Calculated properties

Co5Al (space group Cmmm) by PBEsol -> total magnetic moment per atom 1.1 μB per atom
Fe2Pd (space group Cmmm) by r2SCAN (remark: doubtful: it relaxed to a cell whose proportions differ from the given one's by over 8%) -> total magnetic moment per atom 2.1 μB per atom
CoMn7 (space group Fm-3m), on the lattice of CoNi7 by PBEsol -> total magnetic moment per atom 0.1 μB per atom
FeCu4S4 (space group I-42m) by PBEsol+SOC -> total magnetic moment per atom 0.4 μB per atom
V3Cu (space group Pm-3n) by PBEsol -> total magnetic moment per atom 0.2 μB per atom
TaAgCo4 (space group F-43m) by PBEsol -> total magnetic moment per atom 0.5 μB per atom
CuNb2O6 (space group P-1) by PBEsol+SOC (remark: not the ground state) -> total magnetic moment per atom 0.1 μB per atom
Ni2CuAgC8N8 (space group Amm2) by PBEsol+SOC (remark: doubtful: the run may have ended in a false, metastable or unconverged electronic or spin state) -> total magnetic moment per atom 0.0 μB per atom
Ni9CdIn2 (space group P-3m1), on the lattice of Pt9CdIn2 by r2SCAN -> total magnetic moment per atom 0.4 μB per atom
Nd2AuZnSi2 (space group P-6m2) by AM05+U+SOC -> total magnetic moment per atom 1.1 μB per atom
MnNi7 (space group Fm-3m) by TM -> total magnetic moment per atom 1.0 μB per atom
Pd2Co3In3 (space group P-62m) by SOGGA11 -> total magnetic moment per atom 0.5 μB per atom
TaNbMn (space group Imma) by r2SCAN -> total magnetic moment per atom 0.5 μB per atom
Ti3MnFe2 (space group P4/mmm), at 4 GPa by SCAN -> total magnetic moment per atom 0.1 μB per atom
Ti3Mg2 (space group R-3m), -1.6% biaxial strain in the (0001) plane by r2SCAN+D3(BJ) -> total magnetic moment per atom 0.4 μB per atom
MnFeB2 (space group Amm2), +3% biaxial strain in the (001) plane by r2SCAN -> total magnetic moment per atom 1.1 μB per atom [measured: unstrained MnFeB2 (alloy, Pnma): saturation moment per atom = 0.6816 μB (magnetometry)]
Cu2MoBr6 (space group R-3), +2.4% biaxial strain in the (0001) plane by HSE06+D3(BJ) -> total magnetic moment per atom 0.2 μB per atom
CdLa2VO6 (space group R-3), on the lattice of MgLa2VO6 by r2SCAN+D3(BJ) -> total magnetic moment per atom 0.1 μB per atom
CdI2-type vanadium(II) iodide, +1.5% uniaxial strain along [1-100] by r2SCAN+D3(BJ) -> total magnetic moment per atom 1.0 μB per atom
Ca2CoNi2 (space group C2/m) by PBEsol+SOC (remark: not the ground state) -> total magnetic moment per atom 0.0 μB per atom
Ti6Al2C (space group Fm-3m) by WC -> total magnetic moment per atom 0.1 μB per atom
VPtGa (space group P-62m) by r2SCAN -> total magnetic moment per atom 0.7 μB per atom
LaCoNiAs2 (space group F222) by PBEsol+SOC -> total magnetic moment per atom 0.1 μB per atom
FeAgO4 (space group I-4) by PBEsol+SOC -> total magnetic moment per atom 0.2 μB per atom